First-principles data

formula; symmetry; case; theory; remark; result; expt.
kotulskite (palladium monotelluride); P6₃/mmc; point defect V_{Pd}×, 32 atoms per supercell; AM05; -; density of states within about 0.4 eV of the Fermi level 0.508 states/eV per atom; -
SnSi₂Ge₃; P3m1; -; DFT (r2SCAN); -; "lattice constant a 4.052 Å; lattice constant c 9.972 Å"; -
GeS2; P3221; (10-11) surface, 8.0 Å film; DFT (r2SCAN); -; electron affinity 5.5 eV; -
rubidium sodium lithium oxide (RbNaLi₂O₂); Pmn2₁; (100) surface, d_slab = 6.9 Å; DFT (PBE); doubtful: it includes the strain energy of another functional's geometry; surface energy 0.5 J/m²; -
intermetallic AgAl₆; C2/m; point defect V_{Ag}×, 28 atoms per supercell; DFT (PBEsol); -; "mean outward shift of the defect site's first shell of neighbours -0.056 Å; largest shift of a host atom 0.080 Å"; -
Be₃La₂As₂P₂; Amm2; -; DFT (PBEsol); doubtful: it includes the strain energy of another functional's geometry; energy of mixing from Be3La2P4 and Be3La2As4 in the P-6m2 structure -3.677 meV/atom; -
MgSiO3; -; (100) film, about 10 Å thick (on the ordered crystal's own axes), with Sn for the outermost Si; DFT (PBEsol); -; calculated band gap 2.3 eV; -
rhodium (111); -; d_slab = 10.9 Å; DFT (PBE); doubtful: the k-mesh, or the interpolation on it, may be too coarse; density of states within about 0.2 eV of the Fermi level 1.617 states/eV per atom; -
TiSi2-type titanium digermanide (001); -; d_slab = 4.4 Å; DFT (r2SCAN); -; density of states within about 0.2 eV of the Fermi level 0.459 states/eV per atom; -
sulfohalite (Na₆S₂O₈FCl); -; point defect Ca_{Na}, on 1 of 12 sublattice sites; DFT (PBEsol); -; "lattice constant a 10.17 Å; mean distance from the doped site to its 5 nearest neighbours 2.367 Å; change in volume per atom 2.199 %"; -
intermetallic FeCo₂ (112̄0); P6̄m2; d_slab = 3.7 Å; DFT (PBEsol); -; surface energy 2.7 J/m²; -
LaTaO4; I-4m2; -; HSE06@PBE; -; calculated band gap 4.2 eV; -
antimony selenide; Pnma; 2D slab, 1-layer-thick film; r2SCAN+rVV10; -; electron affinity 4.3 eV; Sb2Se3 (Pnma): electron affinity = 4.15 eV
indium gallium aluminum antimonide (In₂GaAlSb₄); P4̄m2; -; SCAN; doubtful: it includes the strain energy of another functional's geometry; formation energy -0.2 eV per atom; -
ordered Ti₀.₅Zr₀.₅O₂; P2₁/c; -; DFT (PBE); -; mean distance from Ti to its 6 nearest neighbours 1.989 Å; -
hexagonal close-packed osmium; -; ε_biaxial = +1.5%, strain plane (0001); DFT (PBEsol); -; "lattice constant a 2.771 Å; lattice constant c 4.277 Å"; unstrained Os (hcp, P63/mmc): a = 2.74, c = 4.32 Å (298 K)
indium bismuthide; P4/nmm; point defect Sn_{Bi}, biaxial ε∥ = +0.5% on (001), 12.5% Sn; DFT-LDA; -; density of states within about 0.4 eV of the Fermi level 0.436 states/eV per atom; -
Si₂GeO₆; C2; -; SevenNet-0 (machine-learned potential); -; volume 14 Å³ per atom; -
D022 TaGa₃; -; -; DFT (PBE); -; "lattice constant a 3.839 Å; lattice constant c 8.764 Å; density 10.03 g/cm³; mean distance to the nearest neighbour 2.715 Å; shortest distance between two atoms 2.715 Å"; a = 3.79, c = 8.94 Å (diffraction)
ordered InSe₀.₂₅S₀.₇₅; Pm; point defect Bi_{S} (site 1 of 3), on 1 of 12 sublattice sites; PET-MAD-S 1.6 (machine-learned potential); doubtful: it relaxed to a cell whose proportions differ from the given one's by over 8%; substitution energy 2.4 eV; -
hafnium tungsten carbide (HfWC); -; (112̄0)-oriented film, approximately 8 Å thick, with Zr on the outermost Hf sites; rev-vdW-DF2; -; calculated band gap 0.0 eV; -
LiH; Fm-3m; Pb substituting for Li, 1 in 27; PBE0; doubtful; "net spin moment of the cell 0.250 μB; largest spin moment on one atom 0.013 μB"; -
SnGeSeTe; P21/m; sheet, 4 layers; rev-vdW-DF2; -; ionization potential 4.8 eV; -
Cd₆TeSSe₄; Cm; -; Stillinger-Weber (force field); -; volume 28 Å³ per atom; -
ordered Ta₀.₅Nb₀.₅P (010); Imm2; d_slab = 10.0 Å; DFT (PBEsol); -; work function 4.7 eV; -
tungsten carbide; Fm3̄m; -; DFT (PBEsol); -; volume 10 Å³ per atom; WC (P-6m2): volume = 10.38 Å³/atom (300 K, diffraction)
beta-gold monoselenide (010); -; d_slab = 7.5 Å; DFT (PBEsol); -; calculated band gap 0.0 eV; bulk AuSe (β, C2/m): band gap = 0.7 eV (bulk)
LaNiAlSb; Pmn21; (100) surface, 6.3 Å film; DFT (PBE); -; "mean distance to the nearest neighbour 2.656 Å; distance between the film's outermost nuclei 4.944 Å; shortest distance between two atoms 2.482 Å"; -
B2 NiMn; Pm-3m; -; BLYP; -; "density of states within about 0.2 eV of the Fermi level 0.764 states/eV per atom; spin polarisation near the Fermi level -68.86 %; largest spin moment on one atom 3.352 μB"; -
InGaSeTe; P3m1; 2D slab, 3-layer; hybrid DFT (HSE06); -; calculated smallest direct gap 1.200 eV; -
intermetallic Pt₃CuAl₄; R3; point defect Si_{Al} (next to 1 Cu and 6 Pt), on 1 of 16 sublattice sites; DFT (PBE); doubtful: it includes the strain energy of another functional's geometry; substitution energy 1.3 eV; -
iron cobalt boride (FeCoB₂); Pmn2₁; (100) surface, d_slab = 9.0 Å; DFT (PBE); -; "mean distance to the nearest neighbour 1.934 Å; distance between the film's outermost nuclei 7.409 Å; shortest distance between two atoms 1.786 Å"; -